According to r²SCAN, Hf2TaN3 in #164 has a rigidity modulus of 160 GPa and an elastic modulus of 408 GPa.
At the r2SCAN+rVV10 level, Li2TaVO6 in #146 shows a total magnetic moment per atom of 0.0 Bohr magnetons per atom.
At the r²SCAN level, Ag2TaNiSe4 in #111 shows a density of 5.91 g/cm^3, an energy relative to competing phases of 47 meV atom⁻¹ and a crystal binding energy relative to isolated atoms of 4.05 eV atom⁻¹.
According to r2SCAN+rVV10, Sr2MgO2Cl2 in I4/mmm has a density of 4.06 g/cm^3, an energy relative to competing phases of 24 meV atom⁻¹ and a crystal binding energy relative to isolated atoms of 4.98 eV atom⁻¹.
At the r2SCAN+rVV10 level, YZr4O9 in #1 shows a volume per atom of 12 Å^3/atom.
At the DD-r2SCANH with spin-orbit coupling level, Ag2BeO4 in #129 shows a bandgap difference (lowest direct − fundamental, DD-r2SCANH) of 0.17 eV.
According to r²SCAN, Zr2Ti2N3 in #65 has a bulk modulus B0 of 224 GPa.
According to r²SCAN, the (11-22) surface of BaMg2Bi2 in P-3m1 has a specific surface energy of 0.6 J/m^2.
According to r²SCAN, the (30-31) surface of W8C7 in P-6m2 has a specific surface energy of 3.5 J/m^2.
According to HSE, GaAlSe3 in #36 has a calculated smallest valence-to-conduction band separation at the same k-point of 2.74 eV.
At the r²SCAN level, the (10-13) surface of CuSiAsS in P3m1 (remark: perhaps lowered by a distortion) shows a specific surface energy of 0.7 J/m^2.
According to r²SCAN, InSnTaS6 in #149 has a calculated Eg of 0.5 eV.
At the r²SCAN level, Ti4Ni2N in #227 shows a total magnetic moment per atom of 0.0 Bohr magnetons per atom.
According to HSE, La2YMgSiN5 in #2 has a calculated smallest valence-to-conduction band separation at the same k-point of 1.91 eV and a calculated band gap in the presence of spin-orbit coupling of 1.16 eV.
According to an estimate of Ce³⁺'s light (PBEsol ΔSCF and a learned potential's force constants), Li4Sr3Si2N6 in C2/m has an estimated ΔE_Stokes(Ce³⁺) of 0.22 eV and an estimated PL linewidth of each Ce(III) doublet component at T = 300 K of 194 meV.
At the HSE level, MgIn10Se10S6 in #10 shows a calculated Eg of 0.7 eV.
According to r2SCAN+rVV10, Na3In2P3 in Cmc21 has a bulk modulus B0 of 42 GPa.
According to HSE, AlAs (aluminum arsenide) in #136 has a calculated Eg of 2.1 eV. As measured, AlAs (cubic, F-43m) has a band gap of 2.16 eV (indirect).
According to HSE, Na2Ba3Sr3Ca2B6N12 in P-1 has a volume per atom of 16 Å^3/atom.
At the r2SCAN+U+rVV10 level, CrMoO6 in #11 shows a total magnetic moment per atom of 0.0 Bohr magnetons per atom.
At the G0W0 from r2SCAN level, Cs12HfSiTe2F16 in #166 shows a bandgap calculated with G0W0 of 4.88 eV.
At the r²SCAN level, Ir2Au4Be3 in #139 shows a heat of formation of -0.3 eV atom⁻¹.
At the r²SCAN level, In4Si3P3N13 in #218 shows a heat of formation of -0.7 eV atom⁻¹.
At the G0W0 with spin-orbit coupling level, K4LaBi3S8 in #166 shows a calculated Eg of 2.0 eV.